1. C14H16Cl2N2O6 (P-1), +2.4% biaxial strain parallel to (100): r²SCAN+D3(BJ) calculated band gap 1.60 eV
2. CsAg2AuS2 (C2/c), on the lattice of RbAg2AuS2: LDA calculated band gap 1.74 eV
3. fluorite-type SrCl2 (Fm-3m): LDA calculated band gap 5.10 eV; vs lab value: band gap = 7.5 eV (Cl K and L2)
4. CoAu7Si2 (I4/mmm), lattice fixed to that of CoPt7Si2: GGA-PBEsol calculated band gap 0.00 eV
5. WNi4Al3 (I4/mmm), uniaxial strain ε = -2% along [001]: r²SCAN calculated band gap 0.00 eV
6. Cu3In2Sn3 (R-3m): HSE (remark: doubtful: it relaxed to a cell whose proportions differ from the given one's by over 8%) calculated band gap 0.00 eV
7. NaAgO2 (Pmmm): HSE calculated band gap 1.90 eV
8. Mg2SiS4 (P-3m1), uniaxial strain ε = +2% along [11-20]: LDA calculated band gap 2.05 eV
9. V4TiC5 (R-3m), (0001)-plane biaxial strain: +2%, cell clamped out of plane: HSE calculated band gap 0.00 eV
10. wolframite-type NiMoO4 (P2/c), at p = 10 GPa: HSE calculated band gap 2.86 eV; vs lab value: NiMoO4 (P2/c) at ambient pressure: band gap = 1.7 eV (polycrystal, 295 K, optical reflectance edge)
11. Ta2O5 (C2/m), +2.4% uniaxial strain along [001]: DD-r²SCANH calculated band gap 6.03 eV; vs lab value: unstrained Ta2O5 (phase not stated): band gap = 3.9 eV
12. Ti4InCN2 (P-6m2), lattice fixed to that of Ti4AlCN2: mBEEF calculated band gap 0.00 eV
13. Mn4CoPtNi4 (P4/m), +2% biaxial strain parallel to (001): PBEsol+DMFT (remark: not the ground state) calculated band gap 0.00 eV
14. SnSeTe (P1): B1WC calculated band gap 0.69 eV
15. ordered Hf0.75Zr0.25S2 (R-3m), uniaxial strain ε = +1.2% along [1-100]: TASK calculated band gap 1.87 eV
16. CrCoPt6 (P4mm), +1% biaxial strain in the (001) plane: HSEsol calculated band gap 0.00 eV
17. Co3PtNi2 (I41/amd), +2.4% biaxial strain in the (001) plane, other dimensions held: PBEsol+DMFT calculated band gap 0.00 eV
18. MgPbSSe (P-6m2), +1.6% biaxial strain parallel to (0001): GGA-PBEsol calculated band gap 0.72 eV
19. Co2Pd6Ni (Fmmm), +1.5% biaxial strain in the (001) plane: GGA-PBEsol calculated band gap 0.00 eV
20. HfZrSi2O8 (P-42m): DSH calculated band gap 5.03 eV
21. Y4Pt3Ga (Pmm2), -2% biaxial strain parallel to (001): HISS+SOC calculated band gap 0.00 eV
22. PbZn2O3 (Immm): DSH calculated band gap 3.15 eV
23. NbWGe2Si2 (C2/m), at 2.5 GPa: v2-sregTM calculated band gap 0.00 eV
24. ScV2 (P6/mmm): r²SCAN calculated band gap 0.00 eV